ScAuZn in Cmcm, #63 was studied in PET-OMat-S (machine-learned potential), where its Hill-averaged shear modulus G_H equals 34.20 GPa, its Hill Young's modulus E_H equals 91.75 GPa, its VRH Poisson's ratio equals 0.341, its isotropic aggregate V_P equals 3.928 km s⁻¹, its polycrystalline transverse sound velocity equals 1.928 km s⁻¹ and its Debye temperature (elastic) equals 243.8 K. HfZr2S3Se3 in P3m1, #156 (-4.5% uniaxial strain along [11-20], other dimensions held) was studied in HSE06 hybrid DFT, where its calculated smallest direct gap equals 1.573 eV. In experiments on SmOCl (P4/nmm), the volume is 17.76 Å³/atom (diffraction). SmOCl in P4/nmm was studied in PET-OMat-S (machine-learned potential), where its volume equals 18.2 Å³ per atom. Mo4S3Se4Te in Pm, #6 was studied in PET-OMAD-S+D3(BJ) (machine-learned potential), where its min. optical phonon freq. at Γ (imag. as negative) equals 32.78 1/cm. When unstrained AgCl (Fm-3m) is measured, the electronic permittivity is 4.04 (square of refractive index) and the refractive index is 2. Within DFT (PBE), rock-salt AgCl (on the lattice of NaCl) is found to have a direction-averaged optical dielectric constant of 4.805, an isotropically averaged refractive index n(λ → ∞) of 2.192 and a Δn (n_e − n_o) of 0.000. InAlO3 in C2/m, #12 (on the lattice of InGaO3) was studied in DFT (PBE), where its calculated electronic band gap equals 1.64 eV. VWO5 in Amm2, #38 was studied in LAK, where its net spin moment equals 0.13 Bohr magnetons per atom. Within DFT (PBE), Ni2Ga in P63/mmc, #194 is found to have a volume of 11.9 Å³ per atom. Zr3Se in P6322, #182 was studied in AM05 (remark: doubtful: it includes the strain energy of another functional's geometry), where its formation energy per atom equals -0.44 eV atom⁻¹. HfTa3Si2Ge2 in Pm was studied in r2SCAN meta-GGA, where its calculated electronic band gap equals 0.00 eV. Within SCAN, cubic CsGeBr3 in Pm-3m is found to have an electron effective mass of 0.12 m_e. Ge2Sb2Se5 in Cm was studied in DFT (PBEsol), where its volume equals 25.2 Å³ per atom. Within DFT (PBEsol), a freestanding sheet of BiSnSbS4 (remark: doubtful) is found to have an ionization potential (IP) of 5.78 eV. Within r2SCAN meta-GGA, ScNbO4 in Cmmm (+2.4% biaxial strain in the (010) plane) is found to have an electron effective mass of 0.88 m_e. Within DFT (PBEsol), LaYNb2O8 in C2, #5 (+4.5% shear strain between [100] and [010]) is found to have a m_h* (harmonic average over directions) of 1.808 m_e, an elastic strain energy of 4.324 meV per atom and a shear stress of 2.369 GPa. Within MACE-MPA-0 (machine-learned potential), La2NiAlO6 in C2/m, #12 is found to have a volume of 11.6 Å³ per atom. Within DFT (PBE), CSiO4 in Imm2, #44 (at 7.5 GPa) is found to have a calculated electronic band gap of 5.40 eV. Ti2Ru4RhAl3 in P4mm, #99 (-1.5% biaxial strain in the (110) plane) was studied in SCAN, where its density of states within about 0.2 eV of the Fermi energy equals 0.451 states/eV per atom. BiPb2SbO6 in P4/mmm, #123 (at 4 GPa) was studied in optB88-vdW, where its density of states within about 0.2 eV of the Fermi energy equals 0.108 states/eV per atom. As measured, CdS (P63mc) has a bulk modulus of 61.5 GPa. wurtzite CdS in P63mc was studied in SevenNet-l3i5 (machine-learned potential), where its bulk modulus B_0 equals 53 GPa. PbSi2CGe2 in P3m1, #156 (+0.8% biaxial strain in the (0001) plane) was studied in rVV10, where its density of states within about 0.2 eV of the Fermi energy equals 0.254 states/eV per atom, its elastic strain energy equals 1.110 meV per atom and its mean in-plane stress (negative in compression) equals 1.290 GPa. Ge2BiSb3Te8 in Cm, #8 was studied in PBE+rVV10L (remark: doubtful: it includes the strain energy of another functional's geometry), where its formation energy per atom equals -0.04 eV atom⁻¹. Pb4C3Ge in P-4m2, #115 (+2% biaxial strain in the (001) plane, other dimensions held) was studied in SevenNet-0 (machine-learned potential) (remark: doubtful: it relaxed to a cell whose proportions differ from the given one's by over 8%), where its elastic strain energy equals 7.250 meV per atom and its mean in-plane stress (negative in compression) equals 2.527 GPa. Within DFT-LDA, Y3ScO6 in R3, #146 (-0.5% biaxial strain in the (10-10) plane) is found to have an electron effective mass of 0.69 m_e.